DFT results

Within PET-OMAD-S (machine-learned potential), Cs<sub>2</sub>SnBr<sub>2</sub>ClI<sub>3</sub> (Fmm2, No. 42) is found to have a volume of 39 Å³/atom.
Ge2SiN4 (Pm) was studied in PET-OMAD-S (machine-learned potential), where its volume equals 12 Å³/atom.
Within SevenNet-l3i5 (machine-learned potential), Cd3HgS4 (Cm) is found to have a volume of 26 Å³/atom.
Within PBE+D3(BJ), NiSePS<sub>2</sub> (C2, No. 5) is found to have a volume of 19 Å³/atom.
α-Sr<sub>2</sub>VO<sub>4</sub> was studied in DFT-PBEsol, where its volume equals 13 Å³/atom. When it is measured, the volume is 13.22 Å³/atom (diffraction).
ZrGeSi<sub>4</sub>N<sub>8</sub> (Pm, No. 6) was studied in MACE-MPA-0+D3(BJ) (machine-learned potential), where its volume equals 12 Å³/atom.
Within rSCAN, ordered Al<sub>0.25</sub>Ga<sub>0.75</sub>P (P-43m, No. 215) is found to have a volume of 21 Å³/atom.
Within DFT-PBE, Fe<sub>2</sub>PtNi (Pmmm, No. 47) is found to have a volume of 13 Å³/atom.
Within PET-OMAD-S (machine-learned potential), HfZr<sub>2</sub>Si<sub>3</sub>N<sub>8</sub> (P1, No. 1) is found to have a volume of 12 Å³/atom.
Within PET-OMAD-S (machine-learned potential), ordered In<sub>0.6</sub>Ga<sub>0.2</sub>Al<sub>0.2</sub>P<sub>0.4</sub>As<sub>0.6</sub> (Cm, No. 8) is found to have a volume of 25 Å³/atom.
In<sub>2</sub>AlAs<sub>3</sub> (I-4m2, No. 119) was studied in PET-MAD-S 1.6 (machine-learned potential), where its volume equals 26 Å³/atom.
SnHfO<sub>4</sub> (I4<sub>1</sub>md, No. 109) was studied in DFT-r2SCAN, where its volume equals 12 Å³/atom.